Computed values

When Al3N2P (P3m1) is calculated with PBE, the N(E) within ~0.4 eV of E_F is 0.112 states/eV per atom, the G_H is 60.43 GPa, the polycrystalline Young's modulus (Hill) is 156.0 GPa, the elastic modulus C11 is 197.5 GPa, the elastic modulus C12 is 61.84 GPa and the elastic modulus C13 is 81.04 GPa.
We ran LDA on ZrSn2GeSi2N8 (Pm) and found that its effective mass of electrons is 0.35 m_e.
When diamond (carbon) is calculated with r2SCAN, the mean atomic volume is 5.6 A^3/atom. As measured, it has a volume of 5.67 Å³/atom (323 K, diffraction).
When Cs2Mg2BrCl2I3 (Pm) is calculated with PBEsol, the mean Br–neighbor distance (2 nearest neighbors) is 2.676 Å and the mean Cl–neighbor distance (2 nearest neighbors) is 2.447 Å.
We ran PBEsol on a tetragonal palladium(II) fluoride(001) slab (8.7 Å thick film) and found that its mean nearest-neighbour distance is 2.028 Å, its slab thickness between the outermost nuclei is 6.740 Å and its minimum distance between any two atoms is 1.990 Å.
We ran LAK on WMo2CrN4 (P-3m1) and found that its N(E) within ~0.4 eV of E_F is 0.429 states/eV per atom.
We ran PBEsol+D3(BJ) on an In_Sn center in 1T-tin diselenide (P-3m1) (1 out of 9) (remark: doubtful) and found that its total magnetization of the cell is 0.481 Bohr magnetons and its largest on-site spin moment is 0.040 Bohr magnetons.
We ran PBEsol on Ge5C (I-4m2) and found that its N(E) within ~0.4 eV of E_F is 0.141 states/eV per atom.
We ran PBE+D3(BJ) on a sheet of BiSbSe2Te (R3m) (2 layers) and found that its energy of cleavage is 0.48 J/m².
We ran r2SCAN on a neutral N interstitial in NbSi2 (P3212) (27-atom cell) and found that its N(E) within ~0.4 eV of E_F is 0.280 states/eV per atom.
When Fe2Co6PdPtNi6 (I4mm) is calculated with AM05, the net magnetization is 1.29 μ_B/atom.
We ran HSE06@PBE on lanthanum disilicate (P21/m) and found that its calculated largest gap near E_F is 7.652 eV and its calculated E_gap (HOMO-LUMO) is 7.652 eV.
We ran r2SCAN on an AgCuAl2(11-20) slab (R3m) (5.8 Å thick film) (remark: doubtful: it includes the strain energy of another functional's geometry) and found that its surface energy is 1.08 J/m².
When a neutral S vacancy (site 7 of 7) in NbW3S7Se (Pm) (24-atom cell) is calculated with PBE+D3(BJ), the N(E) within ~0.4 eV of E_F is 0.214 states/eV per atom.
We ran HSE06 on As substituting for Sb in Al3InSb4 (P-43m) (1 in 16) and found that its calculated largest gap near E_F is 1.589 eV and its calculated E_gap (HOMO-LUMO) is 1.589 eV.
When a Heusler LuCu2In(110) slab (4.6 Å thick film) is calculated with PBE+D3(BJ), the calculated bandgap is 0.00 eV.
We ran LDA on InGaSe2 (P-3m1) and found that its effective mass of electrons is 0.07 m_e.
We ran PBEsol on a neutral H_i center in Ir4ZnAlB4 (C2/m) (30-atom supercell, elemental reference states) and found that its E_f is 0.91 eV.
When Ni2GeSi (Pmn21) is calculated with PBE, the a is 3.393 Å, the unit-cell edge length b is 5.331 Å, the length of lattice vector c is 5.737 Å, the mass density is 6.979 g cm⁻³, the mean nearest-neighbour distance is 2.322 Å and the minimum distance between any two atoms is 2.279 Å.
When a CuPt-type InGaAs2(11-20) slab (8.3 Å thick film) is calculated with PBEsol, the electron affinity χ is 3.95 eV.
We ran PET-OMAD-S+D3(BJ) (machine-learned potential) on a Zr_Hf center in hafnium titanate (C2/m) (1 out of 6) and found that its ΔE_sub is 0.37 eV.
We ran PET-OMat-S+D3(BJ) (machine-learned potential) on Sb6Se2Te7 (C2/m) and found that its min. optical phonon freq. at Γ (imag. as negative) is 52.00 cm-1.
We ran PBE0@PBE on an aluminum sulfide(0001) slab (R-3c) (10.9 Å thick film) and found that its ionisation energy is 8.01 eV.
We ran PBEsol on an Al5P3Sb2(100) slab (I-4m2) (4.1 Å thick film) and found that its calculated E_g^dir is 1.132 eV.